First-principles data

Within PBEsol, the (11-20) surface plane of LaAuGe [P6₃mc] (6.7 Å film) is found to have a vacuum work function of 3.85 eV.
Y substituting for Mg in MgZn2O3 [I-4m2] (under -2.4% of biaxial strain in the (001) plane, 1 in 5) was studied in PBE+rVV10L, where its computed widest band gap in the vicinity of the Fermi level equals 1.312 eV and its computed occupied-unoccupied gap equals 0.000 eV. When MgZn2O3 (alloy, P63mc) is measured, the band gap is 3.99 eV (film, optical transmission).
Ge was studied in PBE, where its volume equals 23.9 Å^3/atom. Measurements on it find a volume of 22.63 Å³/atom (298 K, diffraction).
Strontium-site barium in SrAg₂Ge₂ [I4/mmm] (1 in 5) was studied in r2SCAN, where its energy of substitution equals 0.07 eV.
The (001) surface of RuNiGe2 [P21/m] (6.3 Å film) was studied in PBEsol, where its computed bandgap energy equals 0.00 eV.
Within PBEsol, a neutral tin-site vacancy (next to 6 Se) in Sn₂SSe [R-3m] (32-atom cell, from the pure elements) (remark: doubtful) is found to have a ΔEf of 0.97 eV.
Within PBE, the (010) surface of Ba2LaNbO6 [C2/m] (9.2 Å film) is found to have an electron affinity of 2.91 eV.
Within r2SCAN+SOC, B2NP [P3m1] is found to have a volume of 8.8 Å^3/atom.